First-principles data

FeMnGe2 (P2_1), (001)-oriented surface, 4.7 Å thick layer | DFT-PBE | vacuum work function: 4.48 eV
SnBiSbTe4 (R3m), sheet, 1 layer | rev-vdW-DF2 | mean nearest-neighbor separation: 3.092 Å | height difference Δz between the highest and lowest atoms: 11.25 Å | a: 4.373 Å
TaZr3C4 (Pm-3m) | DFT-PBEsol | electronic density of states near the Fermi level (within about 0.4 eV): 0.239 states/eV per atom
RuWO4 (Cmmm) | DFT (r2SCAN) | heat of formation: -1.70 eV/atom
ordered In0.4Ga0.6Sb (C2) | DFT-PBE | calculated gap between the highest occupied and lowest unoccupied levels: 0.000 eV
MoTiSe2Te2 (P3m1), neutral Se on the Mo site (Se_Mo), 24-atom simulation cell, with respect to the elemental phases | DFT (LDA) (remark: doubtful: it includes the strain energy of another functional's geometry) | defect formation energy: 3.63 eV
wurtzite BP (P6_3mc), (10-10)-oriented surface, 11.1 Å thick layer | DFT-PBE | surface energy per unit area: 1.46 J m⁻²
PdAgCu2 (P4/mmm), neutral Cu vacancy, 32-atom cell, from the pure elements | PET-OMat-S (machine-learned potential) | defect formation energy: 0.85 eV
ScSiGeNbTe8 (Cm) | DFT (LDA) (remark: doubtful: it includes the strain energy of another functional's geometry) | alloy formation enthalpy from the Cm parent compounds ScGe2NbTe8 and ScSi2NbTe8: 6.642 meV per atom
antifluorite PbMg2, (111)-oriented surface, 12.0 Å thick layer | DFT (r2SCAN) (remark: doubtful: it includes the strain energy of another functional's geometry) | surface energy per unit area: 0.47 J m⁻²
rock salt CaO (Fm-3m) | PBE+D3(BJ) | volume: 13.8 A^3/atom; vs measured: volume = 13.92 Å³/atom (300 K, diffraction)
rock salt NiO, (110)-oriented surface, 7.3 Å thick layer | MACE-MPA-0 (machine-learned potential) (remark: not the ground state) | surface energy per unit area: 2.18 J m⁻²
AlScMgO4 (R3m) | DFT (LDA) | calculated electronic band gap: 4.44 eV
HfSi3O8 (C2/m), neutral O-site vacancy (V_O) (site 3 of 3), 24-atom simulation cell, with respect to the elemental phases | MACE-MPA-0 (machine-learned potential) | defect formation energy: 6.89 eV
MnZn5Se6 (Pmm2) | optB88-vdW+U | largest atomic spin magnetic moment: 4.522 Bohr magnetons
Si2GeO6 (C222) | DFT (r2SCAN) (remark: doubtful: it includes the strain energy of another functional's geometry) | alloy formation enthalpy from the P6222 parent compounds SiO2 and GeO2: 4.257 meV per atom
Sc2Ge2S5 (P-3m1), sheet, 1 layer | DFT (r2SCAN) | electron affinity: 4.97 eV
ordered Cd0.5Zn0.5WO4 (P2), substitutional vanadium on the W site (6-fold site), 1 out of 4 | DFT-PBEsol | a: 4.781 Å | lattice parameter b: 5.802 Å | c-axis lattice parameter: 4.992 Å | avg. dopant–NN distance (6 neighbors): 1.908 Å | change in cell volume per atom: -2.118 %
β-AlCo, neutral Co-site vacancy (V_Co), supercell of 32 atoms | DFT-PBE (remark: doubtful) | M_tot per cell: 0.806 Bohr magnetons
vacancy-ordered double perovskite SnCs2I6, substitutional Te on the I site (Te_I), 1 out of 24 | r2SCAN+rVV10 (remark: doubtful: the moment doesn't fit the electron count, so bands are partly filled on this k-mesh) | M_tot per cell: 1.25 Bohr magnetons | largest atomic spin magnetic moment: 0.529 Bohr magnetons
InI, (010) thin film, ≈12-Å-thick layer | DFT-PBEsol | electron affinity: 3.26 eV
MoW2TaS8 (P-6m2), neutral W-site vacancy (V_W), supercell of 36 atoms | DFT (LDA) | electronic density of states near the Fermi level (within about 0.4 eV): 0.388 states/eV per atom
HfGe2Si3N8 (Pm) | PET-OMat-S (machine-learned potential) (remark: doubtful: the cell and its end members may not have kept one structure) | alloy formation enthalpy from the Pm parent compounds Ge3Si3N8 and Hf3Si3N8: 51.03 meV per atom
Co2IrAl3 (P-3m1) | DFT-PBE | heat of formation: -0.68 eV/atom
ordered In0.2Ga0.4Al0.4P (Imm2), substitutional Si on the Al site (Si_Al) (site 2 of 2), 10% Si substitution | DFT-PBE | calculated largest energy gap near the Fermi level: 1.389 eV | calculated gap between the highest occupied and lowest unoccupied levels: 0.000 eV
AlGa5N6 (P31m), (10-10) surface, 4.8 Å film | DFT-PBE | E_vac − E_VBM: 5.54 eV
NbS2 (P63/mmc), neutral Nb vacancy, 24-atom cell, S-rich | optB88-vdW (remark: doubtful: it includes the strain energy of another functional's geometry) | defect formation energy: 1.52 eV
Zr8SiCN6 (C2/m) | DFT (r2SCAN) | theoretical density: 6.751 g/cm^3 | mean nearest-neighbor separation: 2.308 Å | a: 11.20 Å | lattice parameter b: 6.570 Å | c-axis lattice parameter: 7.966 Å | angle β between the conventional lattice vectors a and c: 134.2 deg
Ti2HfN3 (Immm) | AM05 | electronic density of states near the Fermi level (within about 0.2 eV): 0.421 states/eV per atom
Al3Ir (P6_3/mmc), substitutional Zn on the Al site (Zn_Al) (3-fold site), 4.17% Zn substitution | LAK | electronic density of states near the Fermi level (within about 0.4 eV): 0.155 states/eV per atom
Al4Cu (I4/m) | DFT-PBE | electronic density of states near the Fermi level (within about 0.2 eV): 0.355 states/eV per atom
NbC (P6_3/mmc), (10-10)-oriented surface, 16.2 Å thick layer | DFT (r2SCAN) | calculated electronic band gap: 0.00 eV; vs measured: bulk NbC (NaCl type, Fm-3m): band gap = 0 eV (a metal, no gap)